compound & symmetry & system & functional & remark & result & experimental value \\
\hline
niobium zirconium carbide Nb4ZrC3 & P6_3/mmc & - & MACE-MPA-0 (machine-learned potential) & - & volume 13.8 Å³ per atom & - \\
Ca-Cd-Sn compound CaCdSn & P6_3/mmc & - & hybrid DFT (HSE06) & - & lowest zone-center optical phonon frequency (negative if imaginary) -81.35 cm-1 & - \\
Pb3S2Te & C2/c & - & LAK & - & calculated electronic band gap 1.06 eV & - \\
TlAgSe & P4/nmm & - & r²SCAN+rVV10 & - & elastic stiffness c44 -0.63 GPa & - \\
hafnium tantalum oxide HfTaO4 & P4/nmm & at 10 GPa & DFT-PBEsol & - & volume 10.0 Å³ per atom & - \\
Y3PdLi2 & P4/mmm & - & DFT (r2SCAN) & - & E_form -0.23 eV atom⁻¹ & - \\
Sr2Ca2Bi2Se & I4/mmm & - & r²SCAN+rVV10 & - & photon energy at which the absorption coefficient reaches 10 μm⁻¹ 1.623 eV; reflectivity R(λ = 589 nm) 37.01 %; refractive index at a wavelength of 589 nm 3.780; extinction coefficient k at 589 nm 1.074; refractive index at a wavelength of 193 nm 0.941; extinction coefficient k at 193 nm 1.497 & - \\
ordered Hf0.75Zr0.25O2 & Cc & - & SevenNet-0+D3(BJ) (machine-learned potential) & - & modulus of rigidity (Hill average) 83.84 GPa; isotropic Young's modulus in the Voigt–Reuss–Hill (VRH) scheme 219.5 GPa; highest Γ-point phonon frequency of the simulation cell 666.4 cm-1; energy relative to the ordered Pm structure 0.001 meV/atom; Poisson's ratio from the Hill-averaged bulk and shear moduli 0.309; aggregate compressional wave velocity V_P 5.388 km s⁻¹ & - \\
CS14 & R-3m & at 3 GPa & DFT (LDA) & - & electron effective mass m* 0.49 m_e & - \\
ordered Ge1.5Si1.5C & Pmm2 & - & DFT (r2SCAN) & - & photon energy at which the absorption coefficient reaches 10 μm⁻¹ 2.415 eV; reflectivity R(λ = 589 nm) 34.21 %; refractive index at a wavelength of 589 nm 3.787; extinction coefficient k at 589 nm 0.329; refractive index at a wavelength of 193 nm 1.559; extinction coefficient k at 193 nm 2.961 & - \\
BrMnS2Sb & C2/m & -2% biaxial strain in the (001) plane & MACE-MPA-0 (machine-learned potential) & - & strain-induced change in total energy 4.219 meV/atom; direction-averaged in-plane stress σ_ip (positive for tension) -1.422 GPa & - \\
Cu-Sn-Bi compound Cu2SnBi & P-6m2 & - & N12 & - & average DOS within approximately ±0.4 eV of the Fermi level 0.367 states/eV per atom & - \\
CsCl-type PuS & - & - & PBEsol+SOC & - & average DOS within approximately ±0.2 eV of the Fermi level 1.696 states/eV per atom; largest local spin magnetic moment μ_spin 5.173 μ_B; largest single-atom μ_orb (magnitude) 2.107 μ_B & - \\
Y-Sc-Ni compound YSc4Ni5 & P4/mmm & - & DFT (r2SCAN) & - & E_form -0.45 eV atom⁻¹ & - \\
ordered SiS1.5Se0.5 & Fmm2 & at 12 GPa & rVV10 & - & volume 16.3 Å³ per atom & - \\
CGe4Sn & Cm & -1.5% uniaxial strain along [001] & DFT (LDA) & - & average DOS within approximately ±0.2 eV of the Fermi level 0.099 states/eV per atom & - \\
Ni-Cu-Zn compound Ni2CuZn & Fm-3m & - & DFT-PBEsol & - & average DOS within approximately ±0.2 eV of the Fermi level 0.285 states/eV per atom; avg. Fermi velocity v_F 5.931 10⁵ m/s & - \\
NbAs & I41md & -2.25% uniaxial strain along [110], other dimensions held & PET-OMat-S (machine-learned potential) & - & strain-induced change in total energy 10.86 meV/atom; tension-positive uniaxial stress -8.877 GPa & - \\
potassium palladium sulfide K2PdS2 & Cmc2_1 & - & DFT (r2SCAN) & - & electron effective mass m* 0.80 m_e & - \\
Rb3K2LiP2 & R-3m & - & WC & - & electron effective mass m* 0.16 m_e & - \\
calcium zinc oxide Ca4ZnO5 & I4 & - & MACE-MPA-0 (machine-learned potential) & - & B_0 102 GPa & - \\
B2 MgO & - & at 4 GPa & DFT (r2SCAN) & - & volume 8.8 Å³ per atom & MgO (Fm-3m) at ambient pressure: volume = 9.31 Å³/atom (296 K, diffraction) \\
barium manganese selenide Ba2MnSe4 & Fmmm & -3% uniaxial strain along [100] & PBEsol+DMFT & not the ground state & largest long-lived d-shell local moment in the paramagnetic state 3.445 μ_B; max. d-shell μ_inst 3.634 μ_B & - \\
Co2FeAl & Fm-3m & - & DFT (LDA) & - & magnetization M 1.21 Bohr magnetons per atom & saturation moment per atom = 1.32 μB (low temperature compared to Tc, SQUID magnetometry) \\